First-principles data

| Formula | Space group | Functional | Average volume per atom [Å^3/atom] | measured |
|---|---|---|---|---|
| hexagonal SrGa5 | P6/mmm | r2SCAN | 20.9 | - |
| orthorhombic CaZnIn2N2 | Imma | r2SCAN | 16.8 | - |
| hexagonal Mg3Y3RhAgZn | P-6 | r2SCAN | 22.3 | - |
| Ca2SnO4 | Pbam | HSE06 | 13.1 | volume 13.02 Å³/atom (diffraction) |